DFT results

sodium peroxide in Fddd
functional: r²SCAN
calculated Eg^dir: 2.49 eV

Ni3Fe3Se5S3 in Cm
functional: r²SCAN
formation energy per atom: -0.42 eV/atom

ordered Cs0.5Rb1.5S in P21/m
functional: r2SCAN+rVV10
magnetization M: 0.00 Bohr magnetons per atom

Fe3Sc2Ga3S12 in P63
functional: r²SCAN
remark: the magnetic order is undecided
magnetization M: 0.25 Bohr magnetons per atom

Mg3SeBr4 in I212121
functional: GGA-PBE
theoretical density: 2.46 g/cm3
energy above the convex hull of competing phases: 50 meV per atom
cohesive energy: 2.98 eV/atom

L10 FePt in P4/mmm
functional: GGA-PBE
mean atomic volume: 14.0 Å³ per atom
observed: volume 13.80 Å³/atom (diffraction)

CaRh6As4 in P-6m2
functional: r²SCAN
theoretical density: 9.31 g/cm3
energy above the convex hull of competing phases: 0 meV per atom
cohesive energy: 4.91 eV/atom
density of states at the Fermi energy: 0.47 per eV per atom

ScTiCo2 in Fm-3m
functional: r²SCAN
theoretical density: 6.10 g/cm3
cohesive energy: 4.88 eV/atom
density of states at the Fermi energy: 0.36 per eV per atom

SrLa2H8 in Immm
functional: HSE
magnetization M: 0.00 Bohr magnetons per atom

Ge2SbTe2 in Cm
functional: r2SCAN+D4
formation energy per atom: -0.02 eV/atom

cesium hexafluoroantimonate in P63/mmc
functional: HSE
mean atomic volume: 29.6 Å³ per atom
observed: CsSbF6 (R-3): volume 18.62 Å³/atom (diffraction)

BaIrIn4 in Cmcm
functional: r²SCAN
magnetization M: 0.00 Bohr magnetons per atom

TaMoO4 in C2/m
functional: r²SCAN
calculated bandgap energy: 0.40 eV

Sc2RuB6 in Cmmm
functional: GGA-PBE
G: 194 GPa
Young's modulus: 450 GPa

Co4C in Pm-3m
functional: r²SCAN
magnetization M: 1.36 Bohr magnetons per atom

Rb2AgGaBr6 in I4/m
functional: r2SCAN+rVV10
formation energy per atom: -1.26 eV/atom

Hf4CuZn2 in Cmmm
functional: r²SCAN
theoretical density: 12.04 g/cm3
energy above the convex hull of competing phases: 65 meV per atom
cohesive energy: 4.75 eV/atom
density of states at the Fermi energy: 0.86 per eV per atom

AlSeCl in Pnma
functional: HSE
calculated bandgap energy: 4.61 eV

yttrium oxyhydroxide in R3
functional: GGA-PBE
formation energy per atom: -2.60 eV/atom

Cs4Ra2SnAs4 in Cc
functional: HSE
calculated bandgap energy: 1.04 eV

Cd(OH)Cl·4H2O in P1, compare: mixture
functional: LDA against the same mixture
ΔE_LDA vs. competing-phase mixture: 41 meV per atom

Ce2Ir7 in R-3m
functional: GGA-PBE
magnetization M: 0.00 Bohr magnetons per atom

Rb2ZrSe3 in Cmc21
functional: GGA-PBE
magnetization M: 0.00 Bohr magnetons per atom

AgUF6 in P42/mcm
functional: HSE
mean atomic volume: 15.8 Å³ per atom

ordered Ge0.5Si0.5HCl3 in Pmc21
functional: G0W0@r2SCAN
lowest direct QP gap from one-shot GW starting from r2SCAN: 8.50 eV
ΔEg (direct minus fundamental, G0W0 from r²SCAN): 0.12 eV

Dy2MgGe2 in P4/mbm
functional: GGA-PBE
formation energy per atom: -0.78 eV/atom

Re5Ru2B4 in R-3m
functional: r²SCAN
mean atomic volume: 11.5 Å³ per atom

Li5AuO4 in C2/m
functional: r²SCAN
formation energy per atom: -1.66 eV/atom

ordered AuBr0.5Cl0.5 in I41md
functional: HSE
calculated bandgap energy: 2.28 eV

iron monochloride in F-43m
functional: r2SCAN+U+rVV10
magnetization M: 0.00 Bohr magnetons per atom

Hf2O3Se in P21
functional: r2SCAN+rVV10
formation energy per atom: -3.12 eV/atom

Fe4Co5Ga in R-3m
functional: r²SCAN
calculated bandgap energy: 0.00 eV